First-principles data

Sn3HfSSe7 [#8] by r2SCAN+rVV10 -> lattice constant a 25.56 Å, lattice constant b 3.780 Å, lattice constant c 6.617 Å, density 5.989 g/cm³, mean distance to the nearest neighbour 2.663 Å, β of the conventional cell 103.9 °
Mg4Sc5Ni [#123], +2% [001] uniaxial strain by r2SCAN -> lattice constant a 3.201 Å, lattice constant c 21.48 Å, density 2.873 g/cm³, mean distance to the nearest neighbour 3.056 Å, shortest distance from Sc to its first shell of neighbours 2.717 Å, longest distance from Sc to its first shell of neighbours 3.284 Å
YIn4 [P21/m] by PBEsol -> lattice constant a 4.436 Å, lattice constant b 4.531 Å, lattice constant c 12.23 Å, density 7.523 g/cm³, mean distance to the nearest neighbour 3.169 Å, β of the conventional cell 100.2 °
InBi4Se7 [#164], (0001)-plane biaxial strain: -2% by r2SCAN+D3(BJ) -> lattice constant a 4.066 Å, lattice constant c 23.34 Å, density 7.472 g/cm³, mean distance to the nearest neighbour 2.866 Å, shortest distance from Bi to its first shell of neighbours 2.834 Å, longest distance from Bi to its first shell of neighbours 3.094 Å
ordered BaMgAl0.25Ga0.75 [#107], -1.5% [110] uniaxial strain by r2SCAN -> lattice constant a 6.791 Å, lattice constant c 16.03 Å, density 3.965 g/cm³, mean distance to the nearest neighbour 3.095 Å, shortest distance from Mg to its first shell of neighbours 2.852 Å, longest distance from Mg to its first shell of neighbours 2.917 Å
Co9B2Ge4 [I-42m], +3% uniaxial strain along [001] by r2SCAN -> lattice constant a 8.599 Å, lattice constant c 4.394 Å, density 8.611 g/cm³, mean distance to the nearest neighbour 2.171 Å, shortest distance from B to its first shell of neighbours 2.114 Å, longest distance from B to its first shell of neighbours 2.197 Å
tungstic oxide (WO3) [#113] by PBEsol -> lattice constant a 7.600 Å, lattice constant c 3.866 Å, density 6.896 g/cm³, mean distance to the nearest neighbour 1.808 Å [experiment: WO3 (P21/c): density = 7.16 g/cm³ (specific gravity)]
W2TiMoS8 [P3m1] by r2SCAN+rVV10 -> lattice constant a 3.209 Å, lattice constant c 24.70 Å, density 5.792 g/cm³, mean distance to the nearest neighbour 2.411 Å, shortest distance from W to its first shell of neighbours 2.415 Å, longest distance from W to its first shell of neighbours 2.416 Å
ordered Ir2Te1.25S1.75 [#1], (001)-plane biaxial strain: -1.2% by r2SCAN -> lattice constant a 6.330 Å, lattice constant b 6.496 Å, lattice constant c 9.019 Å, density 10.75 g/cm³, mean distance to the nearest neighbour 2.425 Å, shortest distance from Te to its first shell of neighbours 2.481 Å
YSn2 [Cmcm], +2.4% biaxial strain in the (001) plane by r2SCAN -> lattice constant a 4.510 Å, lattice constant b 17.00 Å, lattice constant c 4.252 Å, density 6.646 g/cm³, mean distance to the nearest neighbour 3.075 Å, shortest distance from Y to its first shell of neighbours 3.178 Å [experiment: YSn2 (Cmcm): a = 4.398, b = 16.32, c = 4.304 Å (on the paper's own axes)]
Ni4Ru3Al [#47], (001)-plane biaxial strain: +0.75% by r2SCAN -> lattice constant a 3.665 Å, lattice constant b 3.666 Å, lattice constant c 7.195 Å, density 9.705 g/cm³, mean distance to the nearest neighbour 2.563 Å, shortest distance from Al to its first shell of neighbours 2.568 Å
B20 manganese silicide, pressure: 15 GPa by PBEsol -> lattice constant a 4.383 Å, density 6.551 g/cm³, mean distance to the nearest neighbour 2.223 Å, shortest distance from Mn to its first shell of neighbours 2.223 Å, longest distance from Mn to its first shell of neighbours 2.689 Å, change in volume -5.811 % [experiment: MnSi (P213) at ambient pressure: density = 5.9 g/cm³ (288 K); MnSi (cubic, P213) at ambient pressure: a = 4.557 Å]
carbon dioxide (CO2) [#136], pressure: 3 GPa by HSE06+D3 -> lattice constant a 4.028 Å, lattice constant c 4.540 Å, density 1.984 g/cm³, mean distance to the nearest neighbour 1.160 Å, shortest distance from C to its first shell of neighbours 1.160 Å, longest distance from C to its first shell of neighbours 1.160 Å [experiment: CO2 (solid, Pa-3) at ambient pressure: density = 1.627 g/cm³ (143 K)]
AuFeClBr3 [#1] by HSE06+D3 -> lattice constant a 5.743 Å, lattice constant b 6.207 Å, lattice constant c 7.017 Å, density 4.339 g/cm³, mean distance to the nearest neighbour 2.312 Å
triclinic magnesium pyrovanadate, +1% [010] uniaxial strain by HSE06 -> lattice constant a 4.907 Å, lattice constant b 5.481 Å, lattice constant c 10.64 Å, density 3.246 g/cm³, mean distance to the nearest neighbour 1.745 Å, shortest distance from V to its first shell of neighbours 1.616 Å [experiment: Mg2V2O7 (P-1): a = 4.928, b = 5.416, c = 10.67 Å (powder X-ray diffraction, on the paper's own axes); unstrained Mg2V2O7 (triclinic, P-1): density = 3.1 g/cm³]
CoCu3Al6 [P3m1], -0.5% uniaxial strain along [1-100] by r2SCAN -> lattice constant a 4.066 Å, lattice constant c 9.830 Å, density 4.839 g/cm³, mean distance to the nearest neighbour 2.417 Å, shortest distance from Co to its first shell of neighbours 2.377 Å, longest distance from Co to its first shell of neighbours 2.761 Å